Computed values

formula	symmetry	case	method	remark	result	lab value
Ta2Mn3Al	Cmmm	+2.4% biaxial strain in the (001) plane, other dimensions held	r²SCAN	-	total magnetic moment per atom 0.70 μB per atom	-
AgGaMg$_2$SeTe$_3$	#8	-	PBEsol	-	elastic Debye temperature θ$_D$ 186.2 K; directionally averaged hole effective mass (harmonic mean) 0.320 m_0	-
BiO$_6$Pb$_2$Ru	#225	lattice parameters set to Ba$_2$RuBiO$_6$ values	PBEsol	-	total magnetic moment per atom 0.29 μB per atom	-
Al$_5$NbW$_2$	#139	-	r²SCAN	-	E$_f$ -0.17 eV atom⁻¹	-
L12 Pt$_3$Sn	#221	shear strain of +5.4% between the [110] and [001] directions	mBEEF	-	near-Fermi-level density of states (DOS, window half-width ≈ 0.2 eV) 0.305 states/eV per atom; average electron speed at the Fermi level 3.226 10⁵ m/s; E$_{strained}$ − E$_{unstrained}$ 10.90 meV/atom; shear stress component 4.323 GPa	-
K2UO4	I4/mmm	-	rVV10+U	-	average electron effective mass 2.14 m_0	-
MoF$_6$ (molybdenum hexafluoride)	#229	under an applied pressure of 6 GPa	r²SCAN+D3(BJ)	-	V/N 14.6 A^3/atom	MoF6 (Pnma) at ambient pressure: volume 14.84 Å³/atom (diffraction)
CsF$_6$In$_2$K	#146	ε$_{biax}$ = +2.4% in the (10-10) plane, all other strains zero	r²SCAN	-	calculated energy band gap 3.58 eV	-
Ag$_2$AuNi	#123	under an applied pressure of 6 GPa	EAM (force field)	-	V/N 15.1 A^3/atom	-
TeO$_2$ (tellurium dioxide)	#15	-	rev-vdW-DF2	-	average electron effective mass 0.46 m_0	-
A15 Cr3Rh	Pm-3n	+0.5% biaxial strain in the (001) plane	r²SCAN-L	-	near-Fermi-level density of states (DOS, window half-width ≈ 0.2 eV) 1.663 states/eV per atom; E$_{strained}$ − E$_{unstrained}$ 0.848 meV/atom; mean biaxial stress (tension positive) 2.339 GPa	-
InMg$_4$Pd$_3$	#123	uniaxial [001] strain of +2.4%	r²SCAN	-	near-Fermi-level density of states (DOS, window half-width ≈ 0.2 eV) 0.312 states/eV per atom	-
La$_4$Sn$_3$	#148	-	PET-OMAD-S (machine-learned potential)	doubtful: it relaxed to a cell whose proportions differ from the given one's by over 8%	G$_H$ 14.84 GPa; aggregate Young's modulus Y (VRH) 40.06 GPa; second-order elastic constant C$_{11}$ 79.63 GPa; second-order elastic constant C$_{12}$ 34.41 GPa; second-order elastic constant C$_{13}$ 38.61 GPa; second-order elastic constant C$_{33}$ 42.57 GPa	-
IrNiRh$_4$Zr$_2$	#65	-	PBEsol	-	V/N 14.6 A^3/atom	-
CoF$_6$Ti	#225	-	PBEsol	-	E$_f$ -2.76 eV atom⁻¹	-
CrFe3PtNi	Pmm2	at 2.5 GPa	PBEsol+DMFT	-	calculated energy band gap 0.00 eV	-